First-principles data

Within r2SCAN, Fe4TiP2 [P4_2/mnm] is found to have a max. atomic moment of 2.39 μ_B, a saturation magnetisation μ_0M_s of 1.24 T, an absolute value of the spin polarization at EF of 28 % and a FM stabilisation energy against the most favourable competing order of 62 meV per magnetic atom.
Within PBE, caesium dithionate (Cs2S2O6) [P6_3mc] is found to have a density of 3.13 g cm⁻³, a decomposition energy (negative if stable) of 8 meV atom⁻¹ and a cohesive energy per atom of 4.28 eV per atom. Experiment gives Cs2S2O6 (hexagonal) a density of 3.503 g/cm³ (293 K, X-ray).
Within r2SCAN, BeCu2Os3Sc3 [Imm2] is found to have a density of 10.17 g cm⁻³, a decomposition energy (negative if stable) of -9 meV atom⁻¹, a cohesive energy per atom of 5.72 eV per atom and a DOS(EF) of 0.61 per eV per atom.
barium sulphate (BaSO4) [F-43m] was studied in r2SCAN, where its V/N equals 16 A^3/atom. Experimentally, BaSO4 (Pnma) has a volume of 14.44 Å³/atom (diffraction).
TlBe4Ni2Ti3 [P4/mmm] was studied in the learned potential PET-OMATPES, at its own relaxed structure and not DFT's, where its volume after relaxation with a machine learning potential equals 12.56 A^3/atom, its MLFF-predicted E_form after MLFF relaxation equals -0.161 eV per atom and its machine-learned force field energy above the hull of competing phases at MLFF-optimised geometries equals 153 meV atom⁻¹.
Within an independent-particle absorption spectrum (r2SCAN, shifted to HSE06's gap), KRbO [P4/nmm] (gap: HSE06, wavelength: 589, thickness: 500) is found to have a theoretical energy of the absorption threshold above the fundamental gap of 0.44 eV, a polarization anisotropy of the absorption onset of 0.04 eV, an absorption coefficient at 589 nm of 0.00 per μm, a maximum theoretical power conversion efficiency (PCE) of a solar absorber layer 500 nm thick of 0.7 %, a real part of the complex refractive index at 589 nm of 1.80 and a birefringence at 589 nm of 0.040.
Within r2SCAN+U, WNiLa2O6 [P-1] is found to have a V/N of 13 A^3/atom.
Within HSE06, VCdO3 [Cmcm] is found to have a theoretical band gap Eg of 3.3 eV.